Calculated properties

compound	symmetry	case	expt.	theory	remark	result
Na2Mg(CO3)2	R-3	-	-	LDA	-	formation energy -2.2 eV per atom
cubic Mn3Al2Si3O12	Ia-3d	-	bulk modulus = 171.8 GPa (garnet, 298 K, adiabatic, Hill average from single-crystal constants, resonance)	PBE+U	-	bulk modulus 158 GPa
half-Heusler TiPtSn	-	-	volume = 19.48 Å³/atom (diffraction)	PET-OMATPES (a learned potential that was trained on r²SCAN), at its own relaxed structure and not DFT's	-	volume 20 Å³ per atom
BiTeCl	P63mc	on the r2SCAN+rVV10 structure	band gap = 0.77 eV (an absorption edge that doping may raise slightly, at 5 K, by infrared transmission, on thin flakes)	HSE	-	calculated band gap 1.8 eV
spinel-type K2Hg(CN)4	-	-	-	MS2	-	elastic constant C33 22.1 GPa; elastic constant C44 2.5 GPa; elastic constant C66 2.5 GPa
hexagonal SrIn2As2	P6_3/mmc	-	-	HSE	-	elastic constant C33 93.8 GPa; elastic constant C44 30.9 GPa; elastic constant C66 34.7 GPa
Ti3GeC2	P63/mmc	-	bulk modulus = 197 GPa (powder, diamond-anvil X-ray diffraction)	vdW-DF3-opt2	-	bulk modulus 185 GPa
filled skutterudite CeFe4P12	Im-3	-	a = 7.792 Å (filled skutterudite, cubic, single crystal, 297 K, X-ray azimuthal scan of 002 reflection)	r²SCAN	-	lattice constant a 7.757 Å
Cs2PdSe8	I41/acd	on the r2SCAN+rVV10 structure	-	r²SCAN0	-	calculated least direct gap 2.88 eV
half-Heusler MnNiSb	F-43m	-	a = 5.92 Å (C1_b half-Heusler)	MS2	-	lattice constant a 5.852 Å
trigonal SrMn2As2	P-3m1	-	-	vdW-DF2	-	formation energy -0.6 eV per atom
rhombohedral Bi2Te3	R-3m	-	shear modulus = 18 GPa (polycrystal, 300 K, resonant ultrasound), Young's modulus = 32 GPa, C11 = 68.47 GPa (single crystal, 300 K, sound velocity), C12 = 21.77 GPa (single crystal, 300 K), C13 = 27 GPa (280 K, ultrasound)	vdW-DF3-opt2	-	isotropic shear modulus 19.1 GPa; isotropic Young's modulus 47.3 GPa; isotropic Poisson's ratio 0.239; elastic constant C11 66.6 GPa; elastic constant C12 17.0 GPa; elastic constant C13 20.2 GPa
weissbergite (TlSbS2)	-	-	a = 6.123, b = 6.293, c = 11.838 Å (on the paper's own axes)	GGA-PBEsol	-	lattice constant a 6.056 Å; lattice constant b 6.279 Å; lattice constant c 11.676 Å; cell angle α 102.53 degrees; cell angle β 96.65 degrees; cell angle γ 104.88 degrees
Tl2O3	Ia-3	-	formation enthalpy = -97.5 kcal/mol (298 K)	vdW-DF2	-	formation energy -0.8 eV per atom
α-Ti	P6_3/mmc	-	a = 2.95, c = 4.686 Å	r²SCAN+D4	-	lattice constant a 2.931 Å; lattice constant c 4.630 Å
tetragonal NiTa2O6	P4_2/mnm	-	static permittivity = 25 (ceramic, at microwave frequency)	PBEsol+U	on the crystal relaxed again in that, with a U of 6.2 eV on Ni	static dielectric constant 31
Ba3Dy2P4S16	Pbcn	on the r2SCAN structure	-	G0W0 from HSE06	4f levels left out	calculated band gap 4.3 eV
rocksalt HfN	Fm-3m	-	a = 4.527 Å (powder X-ray diffraction)	PBE0	-	lattice constant a 4.520 Å
sigma-Ta2Al	P42/mnm	-	-	AM05	-	volume 17 Å³ per atom
Ba4Cu3Ge20 clathrate	-	-	-	vdW-DF-cx	-	formation energy -0.3 eV per atom
zircon-type LuVO4	I4_1/amd	-	band gap = 3.76 eV (optical absorption)	PBE0	-	calculated band gap 5.4 eV
ThSi2-type BaGe2	I41/amd	-	volume = 27.93 Å³/atom (diffraction)	r²SCAN-L	-	volume 28 Å³ per atom
6H-perovskite Ba3ZnSb2O9	-	-	volume = 14.29 Å³/atom (diffraction)	r²SCAN+D3	-	volume 14 Å³ per atom
rutile-type FeF2	-	-	-	OFR2	-	calculated band gap 1.0 eV